Calculated properties

crystal & symmetry & system & method & cell volume per atom [A^3/atom] & expt. \\
\hline
lead selenide (PbSe) & P6₃/mmc & - & GFN1-xTB (tight binding) & 32.4 & PbSe (Fm-3m): volume 28.71 Å³/atom (diffraction) \\
beta-Zr₂N₂S & - & - & PET-MAD-S 1.6+D3(BJ) (machine-learned potential) & 14.4 & volume 14.47 Å³/atom (diffraction) \\
TaNb₃Se₆ & Pm & (001) in-plane biaxial strain of +2% & PBE & 21.2 & - \\
Hf3Ge2 & P4/mbm & +3.6% uniaxial strain along [110] & PET-MAD-S 1.6 (machine-learned potential) & 18.9 & - \\